Computed values

Au3AgZn4 in R-3m by r²SCAN+SOC → volume 15.5 Å³/atom
Zr2MoAg in P4/mmm by HISS → volume 19.6 Å³/atom
ordered AlP0.5Sb0.5 in R3m, +2.25% uniaxial strain along [0001] by optB88-vdW → volume 25.5 Å³/atom
SnGe4Si in Imm2, at 4.5 GPa by MACE-MPA-0 (machine-learned potential) → volume 23.2 Å³/atom
rock-salt ZrN in Fm-3m, -1.5% uniaxial strain along [111] by r2SCAN → volume 12.0 Å³/atom; vs measured: unstrained ZrN (Fm-3m): volume 11.99 Å³/atom (diffraction)
KHI2 in R-3m by r²SCAN+D3(BJ) → volume 44.3 Å³/atom
Pd3Au2Sn in P2/m by r2SCAN → volume 16.6 Å³/atom
Sn2PbSi in P-6m2 by PBEsol → volume 32.0 Å³/atom
L12 VPd3 by PBEsol → volume 14.1 Å³/atom; vs measured: VPd3 (I4/mmm): volume 14.34 Å³/atom (diffraction)
BaAgSeF in P4/nmm, +1% uniaxial strain along [100] by HSE06 → volume 22.7 Å³/atom
Sc2Pt2Zn in C2/m by HISS → volume 18.1 Å³/atom
TaAl3 in Pm-3m by vdW-DF3-opt2 → volume 15.9 Å³/atom; vs measured: TaAl3 (I4/mmm): volume 15.75 Å³/atom (293 K, diffraction)
Ti4S5O in C2 by SevenNet-l3i5 (machine-learned potential) → volume 16.6 Å³/atom
SrCoF6 in R-3m, +0.75% uniaxial strain along [1-100] by r2SCAN → volume 12.6 Å³/atom
BeHg3S4 in I-42m by HSE06 → volume 22.3 Å³/atom
Cu2Si in Fm-3m by HSE06 → volume 14.1 Å³/atom